{"formula": "rhombohedral Mg2 O6 Si1 Ti1", "sg": "R3, No. 146", "case": "+1% uniaxial strain along [0001]", "xc": "DFT-LDA", "volume [Å^3/atom]": 9.4}
{"formula": "hexagonal Mn2CuCoGe2 (manganese copper cobalt germanide)", "sg": "P-6m2, No. 187", "xc": "MACE-MPA-0 (machine-learned potential)", "volume [Å^3/atom]": 13.2}
{"formula": "epsilon-TiH2", "sg": "I4/mmm, No. 139", "case": "-1% biaxial strain in the (110) plane", "experimental value": "unstrained TiH2 (I4/mmm): volume 7.25 Å³/atom (diffraction)", "xc": "DFT-LDA", "volume [Å^3/atom]": 6.8}
{"formula": "ilmenite-type MgSnO3", "case": "-1.5% biaxial strain in the (0001) plane", "xc": "GGA-PBEsol", "volume [Å^3/atom]": 11.1}
{"formula": "tetragonal C2 N3 Ti5", "sg": "I4/mmm, No. 139", "case": "-1.5% uniaxial strain along [001]", "xc": "GGA-PBE", "volume [Å^3/atom]": 9.7}
{"formula": "L12 La3In", "sg": "Pm-3m, No. 221", "experimental value": "volume 32.88 Å³/atom (diffraction)", "xc": "GGA-PBEsol", "volume [Å^3/atom]": 30.6}
{"formula": "tetragonal RbLaHf2S6 (rubidium lanthanum hafnium sulfide)", "sg": "P4/mmm, No. 123", "xc": "SevenNet-l3i5 (machine-learned potential)", "volume [Å^3/atom]": 24.4}
{"formula": "trigonal Se4 Sn3 Te2", "sg": "P-3m1, No. 164", "xc": "PBE+D3(BJ)", "volume [Å^3/atom]": 27.0}
{"formula": "trigonal Ge1 Si1 W1", "sg": "P3212, No. 153", "xc": "MACE-MPA-0 (machine-learned potential)", "volume [Å^3/atom]": 14.2}
{"formula": "orthorhombic In4 P1 Sb3", "sg": "Pmm2, No. 25", "case": "+3.6% uniaxial strain along [001]", "xc": "GGA-PBEsol", "volume [Å^3/atom]": 32.5}
{"formula": "rhombohedral B2 Cd1 Fe2 O7", "sg": "R-3c, No. 167", "xc": "PBE+U", "volume [Å^3/atom]": 14.3}
{"formula": "Ba2CoSi2O7", "sg": "P-421m", "experimental value": "volume 14.85 Å³/atom (293 K, diffraction)", "xc": "PET-OMat-S (machine-learned potential)", "volume [Å^3/atom]": 15.8}